formula & space group & case & theory & remark & result & lab value \\
\hline
La₂RuAlO₆ & P4/mmm, No. 123 & at 3 GPa & DFT-PBEsol & - & electronic density of states near the Fermi level (within about 0.2 eV) 0.348 states/eV per atom; spin polarisation near the Fermi level -4.12 % & - \\
Sc4GaN5 & R-3m & on the lattice of Sc4InN5 & DFT-r2SCAN & - & mean nearest-neighbour (NN) spacing 2.264 Å; mean Ga-site bond distance (CN = 6) 2.219 Å & - \\
Hf₂ZrTiO₈ & P-4m2, No. 115 & at 1.5 GPa & DFT-PBE & - & cell volume per atom 11.0 Å3/atom & - \\
Ga₄Se₃S & P3m1, No. 156 & - & GW (G₀W₀@PBE) & - & calculated direct band gap 2.082 eV & - \\
BaSrHf₂O₆ & Imm2, No. 44 & - & DFT-PBE & - & ρ_calc 7.820 g/cc; mean nearest-neighbour (NN) spacing 2.209 Å; a-axis length 5.889 Å; lattice parameter b 8.296 Å; unit-cell edge length c 5.894 Å; mean Hf-site bond distance (CN = 6) 2.095 Å & - \\
AgTaO₃ & R-3c, No. 167 & - & DFT-PBEsol & - & electron band mass 0.45 mₑ & - \\
Cu₂GaAlO₄ & P2/m, No. 10 & - & PBE+D2 & - & calculated electronic band gap 1.27 eV & CuAl0.5Ga0.5O2 (alloy, R-3m): band gap = 2.84 eV (optical absorption) \\
Sr3CdNb2O9 & P-3m1 & - & DFT-PBE & - & calculated direct band gap 3.081 eV & - \\
La2FeAlO6 & Fm-3m & - & DFT-PBEsol & - & enthalpy of formation -2.93 eV atom⁻¹ & - \\
Zr₉Re₄Ni & P6₃/mmc, No. 194 & - & DFT-PBE & - & largest atomic spin magnetic moment 0.000 μB & - \\
wurtzite InP & - & (11-20) biaxial strain, ε∥ = -3%, ε⊥ = 0 & WC & - & calculated direct band gap 0.917 eV & InP (P63mc): band gap = 1.42 eV (nanostructure, 300 K, photoluminescence) \\
TaV₃O₈ & Cmmm, No. 65 & - & SevenNet-l3i5 (machine-learned potential) & - & wavenumber of the lowest-lying optical phonon at the Brillouin zone centre (negative if imaginary) 53.32 cm-1 & - \\
GeSSe & - & sheet & rev-vdW-DF2 & doubtful & electron affinity (EA) 6.25 eV & - \\
Ge₅S₂Se₃ & R-3m, No. 166 & - & r2SCAN+rVV10 & doubtful: so small a gap may close between the k-points & calculated electronic band gap 0.03 eV & - \\
HfTi₂VO₈ & Pm, No. 6 & [100] axis strained by +2.4%, remaining dimensions unchanged & r2SCAN+D3(BJ)-ATM & - & magnetic moment 0.08 μB per atom & - \\
CrFe4B2Si & I4/mcm & at 5 GPa & DFT-PBEsol & - & magnetic moment 0.67 μB per atom & - \\